Computed values

Compound, Symmetry, Case, Functional, Remark, Volume [Å³/atom], measured
niobium phosphide NbP, Fm-3m, -, PBE, -, 16.4, -
ordered Sn0.5Ge0.5C, Cm, +0.5% biaxial strain in the (001) plane, PET-MAD-S 1.6 (machine-learned potential), -, 14.0, -
ordered AgCl0.75Br0.25, P4/mmm, -, GFN1-xTB (tight binding), -, 19.9, -
CoPt2Cu2 intermetallic, R3m, +3% uniaxial strain along [11-20], PBEsol, -, 13.1, -
Ti5CN4, R-3m, -1% biaxial strain in the (11-20) plane, GFN1-xTB (tight binding), -, 9.2, -
lead titanium oxide PbTiO3, Pm-3m, at 20 GPa, r2SCAN, -, 11.2, "PbTiO3 (P4mm) at ambient pressure: volume = 12.62 Å³/atom (298 K, diffraction)"
rock-salt CsI, -, -, PBE+D3(BJ), -, 57.1, CsI (Pm-3m): volume = 47.62 Å³/atom (diffraction)
magnesium zinc oxide MgZn2O3, Cm, -, rigid-ion Morse (force field), -, 11.8, -
Sc2Ge2Te5, P-3m1, -3% biaxial strain in the (0001) plane, LDA, -, 26.1, -
Pb3SSe2, P-3m1, -, LDA, -, 24.0, -
strontium chromium oxide SrCr4O8, R-3m, -, PBE+U, -, 13.9, -
titanium tin sulfide TiSnS4, P3m1, at 1.5 GPa, LDA, -, 19.3, -
ruthenium niobium oxide RuNbO4, Cmmm, +2.4% biaxial strain in the (001) plane, MACE-MPA-0 (machine-learned potential), -, 12.0, -
tin sulfide SnS2, Fd-3m, -, PET-OMat-S (machine-learned potential), -, 24.2, -
LaScO3, R-3c, at 6 GPa, SCAN, -, 12.8, LaScO3 (Pnma) at ambient pressure: volume = 13.31 Å³/atom (diffraction)
lanthanum titanium ruthenium oxide LaTiRu2O6, R3, -, PBE, -, 12.0, -
inverse perovskite LiBaF3, -, -, PBE, -, 13.1, -
chromium molybdenum nitride CrMoN2, P3m1, -1% uniaxial strain along [1-100], PET-OMat-S (machine-learned potential), -, 9.2, -
gallium scandium oxide GaScO3, R32, -, PBEsol, -, 10.7, -
LaHgAl3 intermetallic, I4mm, -, AM05, -, 21.2, -
rock-salt LaSe, -, -, PET-OMat-S (machine-learned potential), -, 28.4, volume = 27.60 Å³/atom (diffraction)
niobium chromium germanide NbCrGe, P3m1, -, SevenNet-l3i5 (machine-learned potential), doubtful: it relaxed to a cell whose proportions differ from the given one's by over 8%, 15.7, -
sodium manganese phosphide NaMnP, P4/nmm, -1% biaxial strain in the (100) plane, SevenNet-0 (machine-learned potential), -, 16.8, -
GeSi2, C2/m, -, PET-OMat-S (machine-learned potential), -, 21.4, -